{"compound": "MoNbS8W2", "space_group": "Imm2", "system": "neutral sulfur vacancy defect (Vac_S) (site 3 of 4), supercell of 24 atoms", "method": "HISS", "average DOS within approximately ±0.4 eV of the Fermi level [states/eV per atom]": 0.201}
{"compound": "NiV", "space_group": "P4/mmm", "system": "(110) face, t_film = 5.3 Å", "method": "LDA", "average DOS within approximately ±0.2 eV of the Fermi level [states/eV per atom]": 1.121}
{"compound": "Co2MoRu7", "space_group": "Cm", "system": "neutral ruthenium vacancy defect (Vac_Ru) (site 7 of 7), supercell of 30 atoms", "method": "optPBE-vdW", "average DOS within approximately ±0.4 eV of the Fermi level [states/eV per atom]": 1.109}
{"compound": "BCo", "space_group": "Pnma", "system": "(110) face, t_film = 3.9 Å", "method": "PBEsol+SOC", "vacuum work function [eV]": 5.32}
{"compound": "TaW5", "space_group": "C2/m", "system": "neutral tungsten antisite on the tantalum site (W_Ta), supercell of 36 atoms", "method": "HSE06", "average DOS within approximately ±0.4 eV of the Fermi level [states/eV per atom]": 0.319}
{"compound": "perovskite CrInO3", "system": "(001) face, t_film = 7.7 Å", "method": "HSE06", "remark": "not the ground state", "ionization energy [eV]": 6.30}
{"compound": "AuMg4Pd2Rh", "space_group": "R-3m", "system": "(11-20) face, t_film = 8.9 Å", "method": "HSE06", "remark": "doubtful: it includes the strain energy of another functional's geometry", "γ_surf [J/m^2]": 1.15}
{"compound": "Co2MoSi3Ti3", "space_group": "Amm2", "system": "(010) face, t_film = 5.4 Å", "method": "r2SCAN", "nearest-neighbor distance averaged over all atoms [Å]": 2.427, "distance between the top and bottom atomic planes of the slab [Å]": 4.088, "separation of the closest pair of atoms [Å]": 2.305}
{"compound": "MgAl2Se2S2", "space_group": "C2", "method": "HSE06", "isotropic shear modulus μ (Hill approximation) [GPa]": 21.66, "Young's modulus (Voigt–Reuss–Hill average) [GPa]": 55.59, "mixing enthalpy with respect to I-42m MgAl2Se4 and I-42m MgAl2S4 [meV atom⁻¹]": 2.708, "ν_VRH": 0.283, "polycrystalline longitudinal elastic wave velocity vl [km/s]": 4.865, "transverse sound velocity vt of the polycrystalline aggregate [km/s]": 2.675}
{"compound": "Fe5Ti4Zr", "space_group": "P4/mmm", "system": "(110) face, t_film = 4.2 Å", "method": "MACE-MPA-0 (machine-learned potential)", "γ_surf [J/m^2]": 2.07}
{"compound": "MgPt4ScSi2", "space_group": "Amm2", "system": "gold on the platinum site (Au_Pt) (site 2 of 2), site fraction 1/12", "method": "r2SCAN", "energy of substitution [eV]": 1.02}
{"compound": "Br5Cs2Tl3", "space_group": "C2/m", "system": "selenium on the bromine site (Se_Br) (next to 2 Tl), site fraction 1/15", "method": "r2SCAN", "theoretical widest band gap in the vicinity of the Fermi level [eV]": 1.843, "theoretical HOMO-LUMO gap [eV]": 0.698}
{"compound": "HfS4Zr", "space_group": "C2/c", "system": "nanosheet, 2-layer", "method": "r²SCAN+D3(BJ)", "conduction band minimum below the vacuum level [eV]": 5.23}
{"compound": "Ba3O5Si", "space_group": "I4/mcm", "system": "manganese on the silicon site (Mn_Si), site fraction 1/4", "method": "r2SCAN", "net spin magnetic moment per cell [μB]": 3, "largest single-site spin moment (m_max) [μB]": 2.348}
{"compound": "Ge2Rh4Y", "space_group": "P42/mnm", "system": "(001) face, t_film = 3.8 Å", "method": "r2SCAN", "average DOS within approximately ±0.2 eV of the Fermi level [states/eV per atom]": 0.639}
{"compound": "La2Pd2Pt", "space_group": "Immm", "method": "HSE06", "theoretical VBM–CBM gap [eV]": 0.00}
{"compound": "La5Zn2Sn", "space_group": "I4/mcm", "method": "r²SCAN+D3(BJ)", "average DOS within approximately ±0.4 eV of the Fermi level [states/eV per atom]": 1.074}
{"compound": "AlGa3In4P8", "space_group": "Cm", "system": "neutral phosphorus vacancy defect (Vac_P) (next to 1 Al and 3 In), 32-atom supercell, referenced to the pure elements", "method": "LDA", "remark": "doubtful: it includes the strain energy of another functional's geometry", "ΔEf [eV]": 2.72}
{"compound": "CIn2NV4", "space_group": "P-3m1", "system": "silicon on the carbon site (Si_C), site fraction 1/4", "method": "HSE06", "energy of substitution [eV]": 2.39}
{"compound": "BiNbO4", "space_group": "P-1", "system": "gadolinium on the niobium site (Gd_Nb) (site 2 of 2), site fraction 1/4", "method": "N12", "net spin magnetic moment per cell [μB]": 7, "largest single-site spin moment (m_max) [μB]": 6.740}
{"compound": "BaCu2InS4", "space_group": "I-42m", "method": "HSE06", "remark": "doubtful: the average over energy may be far from the value at the Fermi level itself, and can even change the other way", "average DOS within approximately ±0.4 eV of the Fermi level [states/eV per atom]": 0.282}
{"compound": "cubic GeTe", "space_group": "Fm-3m", "method": "rev-vdW-DF2", "bulk modulus [GPa]": 50, "expt.": "GeTe (R3m): bulk modulus 36.7 GPa (resonant ultrasound spectroscopy at room temperature)"}
{"compound": "Fe2Lu", "space_group": "P63/mmc", "system": "neutral lutetium vacancy defect (Vac_Lu), supercell of 36 atoms", "method": "PBEsol", "mean outward NN displacement Δr around the defect [Å]": -0.024, "maximum host-atom displacement [Å]": 0.448}
{"compound": "CdCN2", "space_group": "I-42d", "system": "(110) surface, 6.9 Å film", "method": "WC", "conduction band minimum below the vacuum level [eV]": 3.39}